Simulation summary

monoclinic Cr1 Li2 O3 (space group #15) / r2SCAN+U / volume 9.9 Å³/atom
CaPrGa2 (space group Amm2) / r²SCAN / volume 26.5 Å³/atom
Be11C4N2 (space group Amm2) / r2SCAN+rVV10 / volume 7.0 Å³/atom
tetragonal Li3 Sm1 Tl4 (space group #123) / r²SCAN / volume 22.9 Å³/atom
tetragonal As2 Ti2 V1 (space group #139) / r²SCAN / volume 15.8 Å³/atom
monoclinic As1 Be1 Rb1 (space group #12) / r2SCAN+rVV10 / volume 26.0 Å³/atom
orthorhombic F4 Mn1 V1 (space group #65) / PBE / volume 13.1 Å³/atom
rhombohedral Cl3 H4 N1 Si1 (space group #161) / r2SCAN+D4 / volume 16.5 Å³/atom
FeCoP2 (space group Pmc21) / r²SCAN / volume 11.3 Å³/atom
CoAsTe (space group P212121) / r²SCAN / volume 18.4 Å³/atom
OH3Cl (space group R3m) / PBE / volume 14.6 Å³/atom
monoclinic Pb1 Rb1 (space group #15) / r²SCAN / volume 46.0 Å³/atom; vs lab value: Pb1 Rb1 (I41/acd): volume = 42.93 Å³/atom (295 K, diffraction)
orthorhombic B3 Mo1 Nb1 (space group #63) / PBE / volume 9.7 Å³/atom
orthorhombic Fe1 Na1 Se2 (space group #33) / r2SCAN+rVV10 / volume 24.5 Å³/atom
rhombohedral LiCl·6H₂O (space group #148) / r2SCAN+D3 / volume 8.1 Å³/atom
rhombohedral Pb3 Se4 Tl2 (space group #166) / r²SCAN / volume 31.0 Å³/atom